First-principles data

compound	symmetry	system	theory	remark	result	measured
Ba2MgAgAl4	C2/m, #12	under uniaxial strain of -0.8% in the [010] direction	DFT-HSE06	-	near-Fermi-level density of states (DOS, window half-width ≈ 0.2 eV) 0.484 states/eV per atom; energy relative to the unstrained structure 0.442 meV per atom; uniaxial stress (tension positive) -0.545 GPa	-
Pd6AuAg	P4/mmm, #123	-	WC	doubtful	near-Fermi-level density of states (DOS, window half-width ≈ 0.2 eV) 1.080 states/eV per atom	-
Zr2Ru6C	Fm-3m, #225	-	DFT-PBEsol	-	near-Fermi-level density of states (DOS, window half-width ≈ 0.2 eV) 0.928 states/eV per atom	-
Nb2Fe2In	P4/mbm, #127	-	BEEF-vdW	-	near-Fermi-level density of states (DOS, window half-width ≈ 0.2 eV) 0.875 states/eV per atom	-
CaSn2Bi2	R-3m, #166	-3% equibiaxial strain in (10-10), other strain components zero	DFT-r2SCAN	-	near-Fermi-level density of states (DOS, window half-width ≈ 0.2 eV) 0.072 states/eV per atom; energy relative to the unstrained structure 17.30 meV per atom; mean biaxial stress (tension positive) -3.081 GPa	-
NbTe2	Fmm2, #42	-	DFT (LDA)	-	near-Fermi-level density of states (DOS, window half-width ≈ 0.2 eV) 0.900 states/eV per atom; average electron speed at the Fermi level 2.552 10⁵ m/s	-
Sc3In	Pm-3m	-	GW (G0W0@PBEsol)	-	near-Fermi-level density of states (DOS, window half-width ≈ 0.2 eV) 1.818 states/eV per atom; average electron speed at the Fermi level 2.119 10⁵ m/s	-
Ba2IrO4	I4/mmm, #139	-	HISS+SOC	-	near-Fermi-level density of states (DOS, window half-width ≈ 0.2 eV) 0.173 states/eV per atom	-
AgSe	I4/m, #87	under uniaxial strain of -2.4% in the [001] direction	DFT-PBEsol	-	near-Fermi-level density of states (DOS, window half-width ≈ 0.2 eV) 0.313 states/eV per atom; energy relative to the unstrained structure 5.825 meV per atom; uniaxial stress (tension positive) -3.348 GPa	-
rhombohedral Bi	-	under uniaxial strain of -0.75% in the [11-20] direction	DFT-r2SCAN	doubtful: the k-mesh, or the interpolation on it, may be too coarse	near-Fermi-level density of states (DOS, window half-width ≈ 0.2 eV) 0.073 states/eV per atom	-
BaIrF6	R-3m, #166	under uniaxial strain of -1.5% in the [11-20] direction	DFT-PBEsol	-	near-Fermi-level density of states (DOS, window half-width ≈ 0.2 eV) 0.931 states/eV per atom; spin polarisation near the Fermi level -97.89 %; maximum spin magnetic moment on a single atom 0.687 Bohr magnetons; energy relative to the unstrained structure 0.933 meV per atom; uniaxial stress (tension positive) -0.838 GPa	-
FeVO4	Cmmm	-	DFT-PBEsol	doubtful	near-Fermi-level density of states (DOS, window half-width ≈ 0.2 eV) 0.700 states/eV per atom; spin polarisation near the Fermi level -67.19 %; maximum spin magnetic moment on a single atom 1.409 Bohr magnetons	FeVO4 (P-1): ordered moment 4.51 μB (for Fe, the largest of three sites, along the ellipse's major axis, at 2 K, by neutron diffraction)
Ni3Ag2In	C2, #5	at 10 gigapascals	DFT-PBEsol	-	near-Fermi-level density of states (DOS, window half-width ≈ 0.2 eV) 0.711 states/eV per atom	-
LaZrPd6	P4/mmm	-	DFT-r2SCAN	-	near-Fermi-level density of states (DOS, window half-width ≈ 0.2 eV) 0.176 states/eV per atom	-
CrPt6Bi	P4/mmm, #123	-	optB88-vdW	-	near-Fermi-level density of states (DOS, window half-width ≈ 0.2 eV) 1.091 states/eV per atom; spin polarisation near the Fermi level 52.31 %; maximum spin magnetic moment on a single atom 3.085 Bohr magnetons	-
LaSb2	Cmmm, #65	-	DFT-PBEsol	-	near-Fermi-level density of states (DOS, window half-width ≈ 0.2 eV) 0.546 states/eV per atom	-